DFT results

| Formula | Symmetry | Functional | Remark | Result | experiment |
|---|---|---|---|---|---|
| monoclinic CsMoBr6 | C2/c, #15 | r2SCAN+U+rVV10 | - | spin splitting between the valence band edges 0.24 eV; opposite-spin CBM relative to the overall CBM 1.50 eV | - |
| monoclinic Ca2Au3Zn | Cm, #8 | r²SCAN | - | 450 nm reflectance 62 %; 550 nm reflectance 51 %; 633 nm reflectance 50 %; 650 nm reflectance 50 % | - |
| ZnUO4 | Cmmm | r²SCAN | - | electron m* (∥ c) 7.2 mₑ; m_e* along b 8.6 mₑ; electron effective mass along [100] 32 mₑ | - |
| Cr5B3 | I4/mcm | r²SCAN | - | g(E_F) 0.70 per eV per atom | - |
| triclinic Ca4Ti3SnSi4O20 | P-1, #2 | r²SCAN | - | mean Bader atomic volume of calcium 12.0 Å³; mean Bader atomic volume of titanium 6.8 Å³; mean Bader atomic volume of tin 9.4 Å³; mean Bader atomic volume of silicon 2.8 Å³; mean Bader atomic volume of oxygen 14.3 Å³ | - |
| orthorhombic Ag5Zn3 | Cmmm, #65 | r²SCAN | - | volume per atom 16.0 Å3/atom | - |
| trigonal LaScPd2Ge2 | P-3m1, #164 | r²SCAN | - | unscreened free-electron (Drude) plasma energy 4.08 eV; minimum unscreened plasma energy over polarizations 3.87 eV; ħω of the lowest plasmon 13.71 eV; solar-weighted absorptance of an optically thick sample 52 %; luminous transmittance of a 10 nm thick film 35 %; width of the hyperbolic region 0.00 eV | - |
| monoclinic C14H12N4O4 | Pc, #7 | r2SCAN+rVV10 | - | 2p orbital population per N atom (occupied states) 3.2; VBM-referenced center of mass of the occupied N 2p partial DOS -6.02 eV | - |
| orthorhombic La5B4N9 | Pbcm, #57 | r²SCAN | - | bandgap (r2SCAN, SOC not included) 1.56 eV | - |
| La2Ir4GeSb3 | P-4m2 | r²SCAN | - | magnitude of the Ge quadrupole coupling constant 28.4 MHz; maximum germanium nuclear quadrupole resonance (NQR) frequency 4.73 MHz | - |
| triclinic Mg2MnTaO6 | P1, #1 | r2SCAN+U | - | bulk/shear modulus ratio 1.91; compressional wave velocity 7.01 km s⁻¹; transverse speed of sound 3.89 km s⁻¹; v_m 4.34 km s⁻¹; Debye temperature θ_D 587 K; minimum lattice thermal conductivity κ_min 1.7 W/mK | - |
| La4O3Br4 | Pmm2 | r²SCAN | - | 5d orbital population per La atom (occupied states) 1.4; VBM-referenced center of mass of the occupied La 5d partial DOS -4.33 eV; 4f orbital population per La atom (occupied states) 0.2; VBM-referenced center of mass of the occupied La 4f partial DOS -4.42 eV; 2p orbital population per O atom (occupied states) 4.7; VBM-referenced center of mass of the occupied O 2p partial DOS -5.00 eV | - |
| NiPd2 | C2/m | r²SCAN | - | total magnetic moment per atom 0.53 μ_B/atom | - |
| Rb2TcI4Br2 | C2/m | r2SCAN+rVV10 shifted to the HSE06 gap | - | long-wavelength index of refraction 2.24; electronic contribution to the dielectric constant 5.01; optical constant n at 589 nm 2.64; birefringence Δn at long wavelengths 0.153; birefringence at a wavelength of 589 nm 0.369; optical absorption edge at 1 μm⁻¹ (direct transitions only) 2.29 eV | - |
| tetragonal HgZn(SeCN)4 | I-4, #82 | r²SCAN | - | valence-band separation E_v1 − E_v2 0.05 eV | - |
| orthorhombic MnGaF5 | Immm, #71 | r2SCAN+U | - | 3d orbital population per Mn atom (occupied states) 5.1; VBM-referenced center of mass of the occupied Mn 3d partial DOS -1.85 eV; 4s orbital population per Ga atom (occupied states) 0.4; VBM-referenced center of mass of the occupied Ga 4s partial DOS -7.90 eV; 4p orbital population per Ga atom (occupied states) 0.5; VBM-referenced center of mass of the occupied Ga 4p partial DOS -5.60 eV | - |
| Li3NdTb2Se6 | C2/m | r²SCAN | 4f levels left out | E_hull 2 meV atom⁻¹; ρ_calc 5.54 g cm⁻³ | - |
| Y4Ni3Ga | Pmm2 | r²SCAN | - | C11 94.4 GPa; C12 66.1 GPa; C13 58.7 GPa; C22 110 GPa; C23 68.7 GPa; C33 99.1 GPa | - |
| KBi(SO4)2 | R32 | r2SCAN shifted to the HSE06 gap | - | optical absorption edge at 1 μm⁻¹ (direct transitions only) 5.92 eV; calculated blueshift of the absorption onset from the bandgap 0.03 eV; optical absorption edge at 10 μm⁻¹ (direct transitions only) 5.93 eV; linear absorption coefficient (direct transitions, 589 nm) 0.00 per μm; theoretical maximum power conversion efficiency of a 0.5 μm thick solar cell from direct absorption 0.0 % | - |
| hexagonal La2PtP2 | P63/mmc, #194 | r²SCAN | - | electronic density of states N(E_F) with SO coupling 0.21 per eV per atom; atomization energy per atom with SOC 5.57 eV/atom | - |
| tetragonal Cs2PbZnO4 | I-4, #82 | r²SCAN | - | ΔE_f -1.38 eV/atom | - |
| rhombohedral K2BaZn3F12 | R-3m, #166 | r²SCAN | - | ω_p 0.83 eV; Fermi-surface rms average of v_F 1.39 ×10⁵ m/s; electrical resistivity times electron MFP 105 ×10⁻¹⁶ Ω m²; smallest intraband plasma frequency 0.09 eV; largest intraband plasma frequency 1.01 eV; ρ_0λ along the best axis 70.2 ×10⁻¹⁶ Ω m² | - |
| C16H14Br2N2 | P21/c | r2SCAN+rVV10 | - | average net Bader charge per C atom 0.11 e; average net Bader charge per H atom 0.06 e; average net Bader charge per N atom -1.24 e; average net Bader charge per Br atom -0.09 e | - |
| tetragonal Mg2InGa9 | P4/mmm, #123 | r²SCAN | - | real part ε_1 of the complex permittivity for 633 nm light -52; ε″(633 nm) 22 | - |
| tetragonal Sc4RhPt3 | P4/mmm, #123 | r²SCAN | - | volume per atom 17.4 Å3/atom | - |
| tetragonal MgInSn2 | P4/mmm, #123 | r²SCAN | - | real part ε_1 of the complex permittivity for 633 nm light -33; ε″(633 nm) 29 | - |
| Mg2CuZn2 | Pmmn | r²SCAN | - | Cu 3d PDOS at E_F (states/eV/Cu atom) 0.047; Zn 3d PDOS at E_F (states/eV/Zn atom) 0.004 | - |
| monoclinic BaAg2SiSe2S2 | C2, #5 | r2SCAN+rVV10 | - | VBM-referenced center of mass of the occupied Se 4p partial DOS -3.33 eV; 3p orbital population per S atom (occupied states) 4.9; VBM-referenced center of mass of the occupied S 3p partial DOS -3.79 eV | - |
| tetragonal SrAgAu2In | I-4m2, #119 | r²SCAN | - | real part ε_1 of the complex permittivity for 633 nm light -16; ε″(633 nm) 12 | - |
| trigonal AgMnIrO6 | P-31c, #163 | r²SCAN | - | maximum ρλ over the transport axes 46.5 ×10⁻¹⁶ Ω m²; spin polarization of the current -71 % | - |
| orthorhombic CsYHgSe3 | Cmcm, #63 | GW (G0W0 from r2SCAN) | - | calculated band gap E_g 2.83 eV | band gap = 2.54 eV (single crystal, (001) face, single-crystal optical absorption) |
| Rb2CrNpSe4 | P2/m | HSE06 | - | calculated band gap E_g 0.38 eV | - |